| Formula | Symmetry | Case | Method | Result | measured |
|---|---|---|---|---|---|
| Al6PAs3Sb2 | P3m1 | - | GGA-PBE | lattice constant a 4.131 Å; lattice constant c 20.44 Å; density 3.635 g/cm³; mean distance to the nearest neighbour 2.497 Å; shortest distance from Al to its first shell of neighbours 2.395 Å; longest distance from Al to its first shell of neighbours 2.690 Å | - |
| MnFeNi6 | P4/mmm | -2.25% biaxial strain in the (110) plane | GGA-PBEsol | lattice constant a 3.487 Å; lattice constant c 13.71 Å; density 9.228 g/cm³; mean distance to the nearest neighbour 2.417 Å; shortest distance from Mn to its first shell of neighbours 2.417 Å; longest distance from Mn to its first shell of neighbours 2.514 Å | - |
| Co3W3C | No. 227 | - | GGA-PBE | lattice constant a 11.06 Å | a = 11.01 Å (E9_3) |
| TiO2(B) | No. 12 | - | DFT-LDA | lattice constant a 12.06 Å; lattice constant b 3.698 Å; lattice constant c 6.472 Å; density 3.842 g/cm³; mean distance to the nearest neighbour 1.836 Å; β of the conventional cell 107.0 ° | a = 12.179, b = 3.741, c = 6.525 Å (powder, diffraction, on the paper's own axes), density = 3.73 g/cm³ (TiO2(B), monoclinic) |